Within HSE06, K2ZnGeSe4 (P4/nbm) (on the lattice of Rb2ZnGeSe4) is found to have a nearest-neighbor distance averaged over all atoms of 2.642 Å and a mean K-site bond distance (CN = 10) of 3.535 Å.
orthorhombic Sc₄SiPS₂ (Cccm, #66) was studied in PET-OMat-S (machine-learned potential), where its formation energy per atom equals -1.53 eV atom⁻¹.
Within vdW-DF2, trigonal RbCrSe₂O₈ (P3̄, #147) is found to have a net spin moment of 0.25 μ_B/atom.
Within LDA, rhombohedral Nb₂GaC (R3̄m, #166) is found to have a computed E_gap of 0.00 eV.
Within MACE-MPA-0 (machine-learned potential), trigonal SrZrTeO₆ (P312, #149) is found to have a Hill-averaged shear modulus G_H of 40.02 GPa, an E_Hill of 103.5 GPa, an elastic constant C11 of 185.7 GPa, an elastic constant C12 of 91.84 GPa, an elastic constant C13 of 42.52 GPa and an elastic constant C33 of 94.01 GPa.
Within HSE06, 9R perovskite BaSiO₃ is found to have a V/N of 11.8 Å3/atom.
Within r2SCAN+SOC, LuOH (R-3m) is found to have a hole effective mass (harmonic mean over directions) of 0.824 m0.
ScHf3Co8 (R3m) was studied in HSE06 (remark: doubtful: a missing or small moment may come from starting with too little spin, or none), where its DOS within ~0.4 eV of E_F equals 0.824 states/eV per atom.
Within HSE06, Ge8H26Al2N4 (P-1) is found to have a computed smallest direct gap of 4.712 eV and a hole effective mass (harmonic mean over directions) of 2.474 m0.
tetragonal CO₂ (P4₂/mnm, #136) was studied in LDA, where its formation energy per atom equals -1.37 eV atom⁻¹.
Within DD-PBE0, monoclinic C₃₄H₂₂S₄ (C2/m, #12) (remark: doubtful: the k-mesh, or the interpolation on it, may be too coarse) is found to have a computed E_gap of 1.66 eV.
Within PBEsol, TaNb3As2N2 (Cm) is found to have a V/N of 13.8 Å3/atom.
tetragonal Ni₅TlP (P4/mmm, #123) was studied in r²SCAN, where its elastic constant C33 equals 277.3 GPa, its elastic constant C44 equals 69.20 GPa, its Poisson's ratio (Hill) equals 0.322, its longitudinal sound speed in the polycrystalline material equals 5.275 km s⁻¹, its transverse wave speed c_T in a polycrystalline solid equals 2.703 km s⁻¹ and its θ_D^el equals 389.1 K.
RbAuSe (Cmcm) (+2% biaxial strain in the (001) plane) was studied in PBEsol, where its V/N equals 32.7 Å3/atom. In experiments on unstrained RbAuSe (Cmcm), the volume is 31.76 Å³/atom (diffraction).
trigonal PdNiIn₂Bi (P3m1, #156) ((101̄0) biaxial strain, ε = +2.25%) was studied in PBEsol, where its DOS within ~0.2 eV of E_F equals 0.476 states/eV per atom and its half-trace of the in-plane stress tensor (compression negative) equals 1.955 GPa.
Within LDA, hexagonal Ti₂FeN (P6₃/mmc, #194) (remark: doubtful) is found to have a lowest zone-center optical phonon frequency (negative if imaginary) of 44.65 cm⁻¹.